Calculated properties

| compound | space group | case | method | result | experimental value |
|---|---|---|---|---|---|
| Fe3Ni5 | R-3m | (0001) in-plane biaxial strain of -0.8% | GGA-PBEsol | lattice constant a 2.448 Å; lattice constant c 48.77 Å; density 9.075 g/cm³; mean distance to the nearest neighbour 2.448 Å; shortest distance from Ni to its first shell of neighbours 2.448 Å; longest distance from Ni to its first shell of neighbours 2.487 Å | - |
| Ta7W | Cmmm | +2% strain applied along the [100] axis | r²SCAN | lattice constant a 6.710 Å; lattice constant b 13.08 Å; lattice constant c 3.260 Å; density 16.84 g/cm³; mean distance to the nearest neighbour 2.830 Å; shortest distance from W to its first shell of neighbours 2.806 Å | - |
| Ti2Cu3 | P4/nmm | - | r²SCAN | lattice constant a 3.118 Å; lattice constant c 13.93 Å; density 7.025 g/cm³; mean distance to the nearest neighbour 2.569 Å; shortest distance from Cu to its first shell of neighbours 2.529 Å; longest distance from Cu to its first shell of neighbours 3.118 Å | a = 3.13, c = 13.95 Å (tetragonal) |
| C4H6N4O3Se2 | P-1 | (100) in-plane biaxial strain of -1.6% | r2SCAN+D3(BJ) | lattice constant a 5.506 Å; lattice constant b 8.718 Å; lattice constant c 9.305 Å; density 2.524 g/cm³; mean distance to the nearest neighbour 1.259 Å; shortest distance from O to its first shell of neighbours 1.235 Å | - |
| AgInTe2 | P3m1 | -0.8% biaxial strain in the (0001) plane | GGA-PBEsol | lattice constant a 4.522 Å; lattice constant c 7.431 Å; density 6.030 g/cm³; mean distance to the nearest neighbour 2.730 Å; shortest distance from Te to its first shell of neighbours 2.684 Å; longest distance from Te to its first shell of neighbours 2.898 Å | unstrained AgInTe2 (chalcopyrite, I-42d): density = 6.12 g/cm³ (X-ray) |
| In4V | Im-3m | - | r²SCAN | lattice constant a 6.323 Å; density 6.703 g/cm³; mean distance to the nearest neighbour 2.738 Å | - |
| CoNiSi | Pnma | at p = 15 GPa | r²SCAN | lattice constant a 4.802 Å; lattice constant b 3.600 Å; lattice constant c 6.873 Å; density 8.147 g/cm³; mean distance to the nearest neighbour 2.249 Å; shortest distance from Co to its first shell of neighbours 2.257 Å | CoNiSi (Pnma): a = 4.964 Å (powder, Guinier X-ray diffraction, on the paper's own axes) |
| V9MoW | Cm | - | r²SCAN | lattice constant a 12.49 Å; lattice constant b 4.288 Å; lattice constant c 6.526 Å; density 8.114 g/cm³; mean distance to the nearest neighbour 2.556 Å; β of the conventional cell 120.1 ° | - |